DFT results

Al$_{4}$Ru$_{2}$TaTi (P4mm) by HSE06 -> D(E) averaged from about 0.2 eV below to about 0.2 eV above E$_{F}$ 0.410 states/eV per atom
Al$_{3}$Ir$_{2}$Mn (P4/mmm), -1.2% biaxial strain in the (110) plane by vdW-DF-cx -> D(E) averaged from about 0.2 eV below to about 0.2 eV above E$_{F}$ 0.442 states/eV per atom, spin polarisation in the vicinity of the Fermi level -72.09 %, largest local spin magnetic moment μ$_{spin}$ 1.568 Bohr magnetons
LaLuCu2Ni2 (P-3m1) by r2SCAN -> V/N 18.1 Å³/atom
AuBr$_{3}$Fr$_{4}$ (Cmmm) by PBEsol -> electron effective mass 0.53 m₀
InSn$_{2}$Te$_{4}$ (P2/m) by HISS -> D(E) averaged from about 0.2 eV below to about 0.2 eV above E$_{F}$ 0.287 states/eV per atom
F$_{6}$PbSr (R$\bar{3}$) by r2SCAN -> calculated E$_{g}$ (direct) 3.605 eV
hexagonal barium nickelate (P63mc, No. 186), (10-10) biaxial strain, ε = +2% by PET-OMat-S (machine-learned potential) -> V/N 14.0 Å³/atom [measured: unstrained BaNiO3 (P63mc): volume = 13.20 Å³/atom (diffraction)]
ordered BaIrAl$_{3.5}$In$_{0.5}$ (P2/m) by HSE06 (remark: doubtful) -> D(E) averaged from about 0.4 eV below to about 0.4 eV above E$_{F}$ 0.258 states/eV per atom
C$_{27}$H$_{22}$N$_{2}$O (P$\bar{1}$), at 1 GPa by rVV10 -> unit-cell parameter a 7.106 angstrom, b 10.23 angstrom, c 12.57 angstrom, volumetric mass density 1.489 g cm⁻³, average nearest-neighbor distance 1.150 angstrom, shortest center-to-vertex distance in the C coordination polyhedron 1.082 angstrom [measured: C27H22N2O (P-1): a = 7.498, b = 10.505, c = 12.782 Å (single crystal, 110 K, single-crystal X-ray diffraction, on the paper's own axes)]
C$_{4}$H$_{12}$CuN$_{2}$O$_{4}$ (P2$_{1}$/c), at 0.5 GPa by optB86b-vdW+U (remark: doubtful) -> directionally averaged hole effective mass (harmonic mean) 4.526 m₀
ordered MgS$_{0.2}$Se$_{0.2}$Te$_{0.6}$ (R3m), +2.4% uniaxial strain along [1-100] by r2SCAN -> calculated E$_{g}$ (direct) 2.200 eV
PtCu5 (P2/m) by vdW-DF2 -> D(E) averaged from about 0.2 eV below to about 0.2 eV above E$_{F}$ 0.324 states/eV per atom, modulus of rigidity (Hill average) 35.97 GPa, E$_{Hill}$ 97.58 GPa, Poisson's ratio (Voigt–Reuss–Hill average) 0.356, v$_{L}$ (polycrystal) 3.992 km s⁻¹, speed of sound (shear waves, polycrystal) 1.886 km s⁻¹
ordered In$_{0.6}$Al$_{0.4}$P$_{0.2}$Sb$_{0.8}$ (C2) by PBEsol -> electron effective mass 0.04 m₀
Al$_{2}$Ge$_{3}$ (Fmmm) by r2SCAN -> formation energy from the elements 0.34 eV atom⁻¹
Y2Ag2Al3 (C2/m) by PET-OMat-S (machine-learned potential) (remark: without LO-TO splitting) -> highest phonon wavenumber at q = 0 (without LO–TO splitting) 340 cm⁻¹
In$_{3}$Pd$_{4}$Sb (Cmmm) by r2SCAN -> volumetric mass density 9.363 g cm⁻³, average nearest-neighbor distance 2.741 angstrom, unit-cell parameter a 6.101 angstrom, b 11.38 angstrom, c 4.555 angstrom, average distance from the Pd site to its 6 nearest neighbors 2.776 angstrom
GeIn$_{2}$S$_{5}$ (P1) by r2SCAN -> V/N 28.3 Å³/atom
ordered MnSn$_{0.5}$Ge$_{0.5}$ (I4mm) by r2SCAN -> unit-cell parameter a 2.876 angstrom, c 14.41 angstrom, volumetric mass density 8.396 g cm⁻³, average nearest-neighbor distance 2.510 angstrom, shortest center-to-vertex distance in the Mn coordination polyhedron 2.453 angstrom, maximum first-shell Mn–neighbour separation r$_{max}$ 2.876 angstrom
Mn3SiTe4 (I-42m) by HSE06 (remark: not the ground state) -> calculated bandgap energy 0.00 eV
SnSrZn (P$\bar{6}$m2) by r2SCAN -> volumetric mass density 5.259 g cm⁻³, average nearest-neighbor distance 2.934 angstrom, unit-cell parameter a 4.544 angstrom, c 4.799 angstrom, average distance from the Zn site to its 3 nearest neighbors 2.623 angstrom
C$_{4}$H$_{6}$ (C2/m), -0.75% biaxial strain in the (001) plane by HSE06+D3(BJ) (remark: doubtful) -> directionally averaged hole effective mass (harmonic mean) 1.252 m₀
orthorhombic CoPtNiSi3 (Pmm2, orthorhombic), (100) biaxial strain, ε = +1% by r2SCAN -> D(E) averaged from about 0.2 eV below to about 0.2 eV above E$_{F}$ 0.522 states/eV per atom, E(ε) − E(0) 0.702 meV/atom, mean in-plane stress σ$_{∥}$ (positive = tensile) 0.744 GPa
CGaHf$_{2}$ (R3m) by r2SCAN+SOC -> V/N 16.2 Å³/atom
Fe$_{5}$Hf (F$\bar{4}$3m), +1% biaxial strain in the (001) plane by PBEsol+DMFT -> maximum PM-phase persistent d-shell moment 2.352 Bohr magnetons, maximum short-time (τ = 0) d-shell moment 2.663 Bohr magnetons